Crystal	Symmetry	Method	Remark	Formation enthalpy [eV per atom]	lab value
tetragonal Sr$_{3}$Ga$_{2}$S$_{6}$	I4/mmm	TM	-	-1.5	-
Ti3NbAl2N2	P3m1	PET-MAD-S 1.6 (machine-learned potential)	-	-1.2	-
C26H17F2NO4	P-1	HSE06+D3(BJ)	doubtful: it includes the strain energy of another functional's geometry	-0.2	-
tetragonal Sc$_{2}$Au	I4/mmm	r2SCAN	-	-0.5	-
cubic YAgCuIn	F-43m	HSE06	doubtful: it includes the strain energy of another functional's geometry	-0.4	-
cubic In$_{2}$CoSn	F-43m	HSE06	doubtful: it includes the strain energy of another functional's geometry	0.7	-
Hf2NbSb	P4/mmm	HSE06	doubtful: it includes the strain energy of another functional's geometry	-0.4	-
monoclinic PbPt$_{2}$S$_{3}$Se$_{3}$	Cm	HSE06	doubtful: it includes the strain energy of another functional's geometry	-0.3	-
tetragonal CaNiO	P4$_{2}$/mmc	LDA	-	-1.6	-
A15 Nb$_{3}$Ir	-	LDA	-	-0.4	-
orthorhombic Ag$_{6}$Au$_{2}$In	Immm	HSE06	-	-0.1	-
rhombohedral BaRa$_{2}$In$_{3}$Si$_{3}$H$_{3}$	R3	r2SCAN	-	-0.4	-
monoclinic Ba$_{3}$SrFe$_{2}$O$_{6}$	C2	r2SCAN	-	-2.4	-
Cs2CuCl3Br	I4mm	LDA	-	-1.7	-
orthorhombic Ti$_{5}$In	Cmmm	PBEsol	-	-0.1	-
D022 VAl$_{3}$	-	r2SCAN	-	-0.3	formation enthalpy -111 kJ/mol (at 298 K, by calorimetry)
Ni4Cu5Al3	P3m1	rMS-RPBEl	doubtful: it includes the strain energy of another functional's geometry	-0.3	-
rhombohedral RaSnF₆	R-3	PET-MAD-S 1.6+D3(BJ) (machine-learned potential)	-	-3.4	-
trigonal NaLi$_{2}$AcSb$_{2}$	P-3m1	r2SCAN	-	-1.0	-
tetragonal NbFe$_{6}$Ir	P4/mmm	OFR2	doubtful: it includes the strain energy of another functional's geometry	0.0	-
trigonal NbRe$_{2}$Se$_{2}$Te$_{4}$	P3m1	LDA	doubtful: it includes the strain energy of another functional's geometry	-0.2	-
orthorhombic Hg$_{7}$Cu	Fmmm	HSE06	-	0.1	-
hexagonal Hf$_{3}$Ti$_{3}$GeSi$_{2}$	P-62m	PET-OMat-S (machine-learned potential)	-	-0.7	-
ZrTa2CrC4	R3m	MACE-MPA-0 (machine-learned potential)	-	-0.5	-
trigonal Zr$_{3}$SSe$_{2}$Te$_{3}$	P3m1	rev-vdW-DF2	-	-1.2	-
SiBiS	C2/m	r²SCAN+rVV10	-	-0.3	-
hexagonal CdSnSSe	P6$_{3}$mc	vdW-DF-cx	doubtful: it includes the strain energy of another functional's geometry	-0.3	-
cubic TaRuAgAl	F-43m	PBEsol	-	-0.1	-
trigonal Hf$_{2}$RhCu$_{3}$Al$_{2}$	P3m1	optPBE-vdW	doubtful: it includes the strain energy of another functional's geometry	-0.5	-
Ti3CrC4	R-3m	LDA	doubtful: it includes the strain energy of another functional's geometry	-0.7	-
tetragonal Ba$_{4}$CuAgAu$_{2}$O$_{8}$	I4/mmm	MACE-MPA-0 (machine-learned potential)	-	-1.6	-
hexagonal RbICl$_{2}$	P6$_{3}$/mmc	r2SCAN	-	-1.3	RbICl2 (Pnma): formation enthalpy -491.3 kJ/mol (powder, reaction calorimetry with aqueous silver nitrate)